DFT results

We ran PET-OMat-S (machine-learned potential) on RhCoPtAl3 (Immm) and found that its bulk modulus K is 181 GPa. When Cu5Al (P2/m) is calculated with MACE-MPA-0 (machine-learned potential), the bulk modulus K is 128 GPa. We ran rigid-ion Morse (force field) on ordered Mg0.25Zn0.75O (P-43m) and found that its bulk modulus K is 143 GPa. When TaNbN2 (P3m1) is calculated with PET-MAD-S 1.6 (machine-learned potential), the bulk modulus K is 260 GPa. We ran PET-MAD-S 1.6+D3(BJ) (machine-learned potential) on Cd3ZnTeS3 (R3m) and found that its bulk modulus K is 58 GPa. When ZnCdHg8S10 (C222) is calculated with Stillinger-Weber (force field), the bulk modulus K is 68 GPa. When MoGeO4 (Cmmm) is calculated with SevenNet-0 (machine-learned potential) (remark: not the ground state; doubtful: it relaxed to a cell whose proportions differ from the given one's by over 8%), the bulk modulus K is 204 GPa. We ran MACE-MPA-0 (machine-learned potential) on Sn2TiSiO8 (Pm) and found that its bulk modulus K is 197 GPa. When InAlO3 (C2/m) is calculated with MACE-MPA-0 (machine-learned potential), the bulk modulus K is 141 GPa. We ran GGA-PBE on CoAuSi2 (Pmc2_1) and found that its bulk modulus K is 148 GPa. We ran PET-OMat-S (machine-learned potential) on V2RuIrO8 (P2/m) (remark: doubtful: it relaxed to a cell whose proportions differ from the given one's by over 8%) and found that its bulk modulus K is 221 GPa. We ran GGA-PBEsol on ilmenite-type CaSnO3 and found that its bulk modulus K is 121 GPa. Experiment gives CaSnO3 (Pnma) a bulk modulus of 162.6 GPa (single crystal, single-crystal X-ray diffraction under pressure). We ran GGA-PBE on Zn2Cd2SSeTe2 (Pmm2) and found that its bulk modulus K is 46 GPa. When Fe3CoPdNi (Cm) is calculated with PET-OMat-S (machine-learned potential), the bulk modulus K is 154 GPa. We ran GFN1-xTB (tight binding) on ordered Al0.25Ga0.75P (P-43m) and found that its bulk modulus K is 70 GPa. We ran GGA-PBE on Sn4AsP3 (Pm-3m) and found that its bulk modulus K is 71 GPa.